DFT results

Ni3SbI3 (Pm, #6), using the Zn3SbI3 cell parameters by HSE06 (remark: doubtful) -> calculated band gap 0.00 eV
Sc2CrPd9 (P4/mmm) by mBEEF (remark: doubtful: it includes the strain energy of another functional's geometry) -> formation energy -0.66 eV per atom
C (C2/m) by SCC-DFTB (tight binding) -> calculated smallest direct gap 7.394 eV [observed: C (diamond, Fd-3m): smallest direct gap = 7.02 eV (single crystal, 295 K, reflectance)]
C5H3Cl2N (Fmm2, #42) by DD-PBE0 -> calculated band gap 6.44 eV
SrTi2HfO6 (P4/mmm, #123) by MACE-MPA-0 (machine-learned potential) -> lowest optical phonon at the zone centre (negative if imaginary) -179.3 cm⁻¹
Ni3C (trinickel carbide) (P6322, #182) by r²SCAN -> calculated band gap 0.00 eV
VAu5Ag2 (I4/mmm, #139) by PBEsol -> net magnetic moment 0.32 μB per atom
Fe8Al3 (R-3m), spins ferromagnetic by WC -> density of states within about 0.4 eV of the Fermi level 0.769 states/eV per atom, spin polarisation near the Fermi level -35.18 %, largest spin moment on one atom 2.399 μB
Mg2ZrPbO6 (R3), +3% biaxial strain in the (0001) plane by HSE06 -> volume 12.1 Å³ per atom
RhCo3Ni2Ga6 (I4/mmm, #139), biaxial ε∥ = +3%, (110) plane by PBEsol -> net magnetic moment 0.06 μB per atom
ZrNbC2 (P-6m2, #187), under 5 GPa pressure by revTPSS -> density of states within about 0.2 eV of the Fermi level 0.501 states/eV per atom, mean Fermi velocity 4.506 10⁵ m/s
CuS2 (copper disulphide) (R-3m, #166) by LDA (remark: without LO-TO splitting) -> highest zone-center phonon frequency 293 cm⁻¹ [observed: CuS2 (Pa-3): highest zone-centre phonon = 512 cm⁻¹ (powder, Raman scattering in a diamond anvil cell)]
AgAlS2 (silver aluminum disulfide) (R3m, #160) by HSE06 -> calculated band gap 2.72 eV [observed: AgAlS2 (chalcopyrite, I-42d): band gap = 3.13 eV]
MoPt2Cu (I4/mmm) by EAM (force field) -> elastic constant C44 85.30 GPa, Poisson's ratio (Hill average) 0.381, longitudinal speed of sound in a polycrystal 4.138 km/s, transverse speed of sound in a polycrystal 1.817 km/s, elastic Debye temperature 251.9 K
KMnVF6 (P312, #149), biaxial ε∥ = -1%, (0001) plane by PBEsol -> net magnetic moment 0.78 μB per atom
VTa2TiN4 (P3m1, #156) by MACE-MPA-0 (machine-learned potential) -> volume 10.1 Å³ per atom
ScNiO3 (R3c, #161) by HSE06 -> net magnetic moment 0.20 μB per atom
SrIn2CdCl6 (R3, #146) by HSE12 -> calculated smallest direct gap 4.634 eV
ZnSnBi2 (I-42d, #122) by PET-OMAD-S (machine-learned potential) (remark: without LO-TO splitting) -> highest zone-center phonon frequency 174 cm⁻¹
Au2InBS4 (I-4, #82) by PBEsol -> volume 19.5 Å³ per atom
ScInGaTiO6 (R3, #146) by mBEEF (remark: doubtful: it includes the strain energy of another functional's geometry) -> formation energy -2.63 eV per atom
C6H10N2O4 (Ibam, #72), under 3 GPa pressure by HSE06+D3(BJ) -> volume 7.3 Å³ per atom [observed: C6H10N2O4 (Ibam) at ambient pressure: volume = 8.17 Å³/atom (293 K, diffraction)]
Sc3P2Bi (P63/mmc, #194), uniaxial [0001] strain of -4.5% by HSE06 -> calculated band gap 0.00 eV
W2FeB2 (P4/mbm, #127), uniaxial [001] strain of +0.5% by PBEsol -> density of states within about 0.2 eV of the Fermi level 0.508 states/eV per atom, spin polarisation near the Fermi level -44.02 %, largest spin moment on one atom 1.509 μB, orbital moment of the most magnetic element 0.106 μB, energy relative to the unstrained cell 0.289 meV/atom, uniaxial stress, positive in tension 1.695 GPa
Rh2NiSe6 (C2/m, #12) by AM05 -> density of states within about 0.2 eV of the Fermi level 0.419 states/eV per atom
Zn3Se2Te (I-4m2, #119), uniaxial [100] strain of +2% by PBEsol -> onset of strong absorption (10 per μm) 2.456 eV, reflectance at 589 nm 28.36 %, refractive index at 589 nm 3.257, extinction coefficient at 589 nm 0.252, refractive index at 193 nm 1.810, extinction coefficient at 193 nm 2.283
ZnTiO3 (Pnma) by GW (G0W0 from HSE06) -> onset of strong absorption (10 per μm) 4.350 eV, reflectance at 589 nm 16.82 %, refractive index at 589 nm 2.390, extinction coefficient at 589 nm 0.000, refractive index at 193 nm 1.874, extinction coefficient at 193 nm 1.486
Ag2GeSiTe4 (C2) by HSE06 (remark: doubtful: a label or description may not fit the structure that was computed) -> calculated band gap 0.73 eV
SnSi3O8 (Cmmm, #65) by PBEsol -> lowest optical phonon at the zone centre (negative if imaginary) 176.9 cm⁻¹, mean electronic relative permittivity 3.752, long-wavelength refractive index (mean over directions) 1.937
Cd4Hg2SeTe5 (Cm) by HSE06 -> formation energy -0.49 eV per atom
Y12AlSn3 (P4/mmm, #123) by MACE-MPA-0 (machine-learned potential) -> elastic constant C44 38.06 GPa, Poisson's ratio (Hill average) 0.229, longitudinal speed of sound in a polycrystal 3.940 km/s, transverse speed of sound in a polycrystal 2.336 km/s, elastic Debye temperature 252.0 K
HfNbSe3Te (Pm) by r2SCAN+rVV10 -> formation energy -1.08 eV per atom